According to r2SCAN+U, Fe1 In1 O3 (R-3, No. 148) has a ratio of bulk modulus to shear modulus of 2.51, a P-wave velocity VP of 6.86 km/s, a transverse sound velocity of 3.50 km/s, an average sound velocity of 3.92 km/s, a θ_Debye of 518 K and a lower limit of lattice thermal conductivity of 1.5 W m⁻¹ K⁻¹.
At the r2SCAN level, KAmHP3O10 (P-1) shows a Vzz(K) of -2.10 ×10²¹ V/m², an electric field gradient asymmetry η at the potassium nucleus of 0.89, a magnitude of the K quadrupole coupling constant of 3.06 MHz, a highest K NQR frequency of 1.72 MHz, a Vzz(H) of 2.32 ×10²¹ V/m² and an electric field gradient asymmetry η at the hydrogen nucleus of 0.14.
According to r2SCAN+U+rVV10, Cl6 Na1 Tl1 W1 (P-31c, No. 163) has a spacing between the uppermost valence band and the next one of like spin of 0.10 eV.
At the r2SCAN level, Al1 La16 Mg3 Ni4 (R3m, No. 160) shows a mean Bader basin volume V_Bader of La of 31.1 Å^3, a mean Bader basin volume V_Bader of Mg of 25.9 Å^3, a mean Bader basin volume V_Bader of Ni of 25.8 Å^3 and a mean Bader basin volume V_Bader of Al of 39.8 Å^3.
According to HSE06, Cs2 F8 Pb3 (C2/m, No. 12) has a calculated VBM–CBM gap of 4.5 eV.
At the r2SCAN+rVV10 level, Ag2 Cs1 K3 Sb2 (Pm, No. 6) shows a mean net atomic charge of Cs from Bader analysis of 0.66 e, a mean net atomic charge of K from Bader analysis of 0.75 e, a mean net atomic charge of Ag from Bader analysis of -0.33 e and a mean net atomic charge of Sb from Bader analysis of -1.13 e.
According to r2SCAN, H1 Mo1 Na1 O5 Zn1 (Pnma, No. 62) has an atomic volume of 12 Å^3/atom. Measurements on it find a volume of 12.46 Å³/atom (diffraction).
At the r2SCAN level, La2Co2AlC (Immm) shows an orbital-resolved DOS at EF for La 5d (eV⁻¹ per La atom) of 0.67, an orbital-resolved DOS at EF for La 4f (eV⁻¹ per La atom) of 0.060, an orbital-resolved DOS at EF for Co 3d (eV⁻¹ per Co atom) of 0.55, an orbital-resolved DOS at EF for Al 3p (eV⁻¹ per Al atom) of 0.40 and an orbital-resolved DOS at EF for C 2p (eV⁻¹ per C atom) of 0.15.